First-principles data

We ran PBE on W3MoO12 (space group R-3) and found that its volume is 14.0 Å³/atom.
We ran rSCAN on half-Heusler ScPdSb (space group F-43m) and found that its volume is 21.3 Å³/atom.
We ran PBE+D3(BJ) on cubic SrF2 (space group #225) (+1.2% equibiaxial strain in (110)) and found that its volume is 16.9 Å³/atom. In experiments on unstrained SrF2 (Fm-3m), the volume is 16.26 Å³/atom (diffraction).
We ran r2SCAN on HfWO4 (space group #65) ([001] axis strained uniaxially by -2%) and found that its volume is 11.9 Å³/atom.
When BaSr2O3 (space group #164) is calculated with rigid-ion Morse (force field), the volume is 18.2 Å³/atom.
We ran vdW-DF-cx on HfPd4Te5Se5 (space group #156) and found that its volume is 23.4 Å³/atom.
We ran PBE+D4 on BaCdF2Cl2 (space group R-3m) and found that its volume is 25.0 Å³/atom.
When H2PbNi2As2O10 (space group #12) is calculated with PBE (remark: not the ground state), the volume is 11.6 Å³/atom.
We ran PET-OMat-S (machine-learned potential) on ordered K0.5Na0.5H2N (space group #6) and found that its volume is 12.6 Å³/atom.
When CdIn2S4 (space group #40) is calculated with PET-OMat-S (machine-learned potential), the volume is 27.2 Å³/atom. When CdIn2S4 (Fd-3m) is measured, the volume is 22.48 Å³/atom (diffraction).
We ran PBE on Y6FeCo2Ni15 (space group R3m) and found that its volume is 14.4 Å³/atom.
When B2 MgAu (space group Pm-3m) (at 15 GPa) is calculated with PET-MAD-S 1.6 (machine-learned potential), the volume is 15.4 Å³/atom. Measurements on MgAu (Pm-3m) at ambient pressure find a volume of 17.48 Å³/atom (diffraction).
When V8CN (space group #123) is calculated with MACE-MPA-0 (machine-learned potential), the volume is 12.5 Å³/atom.
When alpha-Ti (space group #194) is calculated with GFN1-xTB (tight binding), the volume is 18.2 Å³/atom. Measurements on Ti (P63/mmc) find a volume of 17.64 Å³/atom (diffraction).
When Ta3Al3C5 (space group #194) is calculated with r2SCAN, the volume is 11.1 Å³/atom.
We ran PET-OMat-S (machine-learned potential) on Pt4Ni2CuAgAl8 (space group #44) (+1% equibiaxial strain in (001)) and found that its volume is 14.2 Å³/atom.
When CuNi3Al4 (space group P4/mmm) is calculated with optB88-vdW, the volume is 12.5 Å³/atom.
When Al2B4N5P (space group #8) (0.5 GPa) is calculated with rVV10, the volume is 12.2 Å³/atom.
We ran MACE-MPA-0 (machine-learned potential) on In3Au5S4 (space group #12) (remark: doubtful: it relaxed to a cell whose proportions differ from the given one's by over 8%) and found that its volume is 27.4 Å³/atom.
We ran PBE+D3(BJ) on AlBN2 (space group #187) and found that its volume is 12.2 Å³/atom.
When TiSi (space group #65) (+3% equibiaxial strain in (001)) is calculated with PBE, the volume is 15.1 Å³/atom.
We ran PBE on WP2 (space group #12) ([001] axis strained uniaxially by -2.4%) and found that its volume is 14.7 Å³/atom. In experiments on unstrained WP2 (C2/m), the volume is 14.60 Å³/atom (diffraction).
We ran LDA on wurtzite GaSb (space group #186) and found that its volume is 27.6 Å³/atom.
When cubic K2TeCl6 is calculated with PET-OMAD-S (machine-learned potential), the volume is 28.6 Å³/atom. In experiments on it, the volume is 28.96 Å³/atom (diffraction).